{"compound": "Na2Ge2O5", "space_group": "Ima2", "method": "r²SCAN", "shear modulus of elasticity [GPa]": 74, "Young's modulus of elasticity [GPa]": 186}
{"compound": "Hf5In2B8", "space_group": "P-6m2", "method": "r²SCAN", "E_form [eV per atom]": -0.89}
{"compound": "Sr2TeSe", "space_group": "R-3m", "method": "r2SCAN+rVV10", "average volume per atom [Å3/atom]": 33.6}
{"compound": "Ir3In3Ge4", "space_group": "Im-3m", "method": "r²SCAN", "net spin moment [μ_B/atom]": 0.00}
{"compound": "FePd2 (0001)", "space_group": "P-3m1", "method": "r²SCAN", "WF [eV]": 4.62}
{"compound": "Ti8SnGe16O47", "space_group": "P1", "method": "HSE06", "theoretical density [g/cm^3]": 4.27}
{"compound": "BeAl14SiC12", "space_group": "Cm", "system": "H(i) center", "method": "the study of a defect (r2SCAN, against HSE06's band edges)", "ΔEf of the defect at midgap under optimal growth conditions for its formation [eV]": 1.05}
{"compound": "Fe7Co11", "space_group": "Cmmm", "method": "r²SCAN", "net spin moment [μ_B/atom]": 2.28}
{"compound": "Y3N2F2", "space_group": "R-3m", "method": "r2SCAN+rVV10", "E_form [eV per atom]": -2.88}
{"compound": "SrAl2ThO6", "space_group": "I4/mmm", "method": "r²SCAN", "theoretical density [g/cm^3]": 7.23, "decomposition energy (negative if stable) [meV per atom]": 35, "cohesive energy [eV per atom]": 6.75}
{"compound": "Ba4CaZnSe2O12", "space_group": "R-3m", "system": "(10-17) surface", "method": "r²SCAN", "remark": "may be polar", "specific surface energy [J m-2]": 0.88}
{"compound": "PaTe3", "space_group": "P2_1/m", "method": "vdW-DF-cx", "E_form [eV per atom]": -0.73}
{"compound": "Al2Te2Se", "space_group": "Cmc2_1", "system": "Zn(Al) center", "method": "the study of a defect (r2SCAN+rVV10, against HSE06's band edges, with one trapped carrier's self-interaction removed)", "ΔEf of the defect at midgap under optimal growth conditions for its formation [eV]": -0.02}
{"compound": "Ta2TcB2", "space_group": "Pmmn", "method": "r²SCAN", "E_form [eV per atom]": -0.75}
{"compound": "CuAlSn2As4", "space_group": "I-4", "method": "r²SCAN", "average volume per atom [Å3/atom]": 24.8}
{"compound": "Bi(TeO3)I", "space_group": "P2_1/c", "method": "HSE06", "average volume per atom [Å3/atom]": 22.5, "experiment": "Bi(TeO3)I (P4/nmm): volume 19.68 Å³/atom (293 K, diffraction)"}
{"compound": "NbCu3Pb10", "space_group": "I4/m", "method": "r²SCAN", "E_form [eV per atom]": 0.15}
{"compound": "Sr7CuBi2", "space_group": "Cmc2_1", "method": "r2SCAN+rVV10", "net spin moment [μ_B/atom]": 0.10}
{"compound": "MgSc4Al6O16", "space_group": "C2/m", "method": "PBE0", "calculated E_gap [eV]": 6.89}
{"compound": "ordered Ba0.5Sr4Ca0.5Si2Se4", "space_group": "P2_1/m", "method": "r²SCAN", "average volume per atom [Å3/atom]": 30.1}
{"compound": "La2WO6", "space_group": "P2_12_12_1", "method": "r²SCAN", "E_form [eV per atom]": -3.27, "experiment": "La2WO6 (phase not stated): formation enthalpy -2807 kJ/mol"}
{"compound": "BeZnAsI", "space_group": "P2_1/m", "method": "r2SCAN+rVV10", "net spin moment [μ_B/atom]": 0.00}
{"compound": "Lu3ScO6", "space_group": "C2/m", "method": "r²SCAN", "theoretical density [g/cm^3]": 7.59, "cohesive energy [eV per atom]": 7.05}
{"compound": "AgTaO3 (silver tantalate)", "space_group": "Pnn2", "method": "r²SCAN", "E_form [eV per atom]": -2.15}